Calculated properties

We ran r2SCAN on a (010)-oriented monoclinic ordered Mg₀.₅Cd₀.₅S₀.₅Se₀.₅ surface (Pm) (t_film = 10.4 Å) and found that its electron affinity is 3.72 eV. We ran r2SCAN+SOC on a neutral Ta monovacancy in triclinic Ta₂Mo₂C₃ (P-1) (simulation box of 28 atoms) and found that its electronic DOS in a window of about ±0.4 eV centered on the Fermi energy is 0.348 states/eV per atom. When a S substitutional on O (site 1 of 3) in tetragonal Sr₂SnO₄ (P4₂/ncm) (1/16 substitution) is calculated with HSE06, the theoretical widest gap in the density of states around EF is 3.581 eV and the theoretical HOMO-LUMO energy gap ΔEHL is 3.581 eV. When undoped Sr2SnO4 (Cmce) is measured, the optical gap is 4.6 eV (roughly, at an unstated temperature, by optical absorption). When a Ga substitutional on Al (5-fold site) in tetragonal LaCoAl₆ (P4/mmm) (1/24 substitution) is calculated with HSE06, the electronic DOS in a window of about ±0.4 eV centered on the Fermi energy is 0.283 states/eV per atom.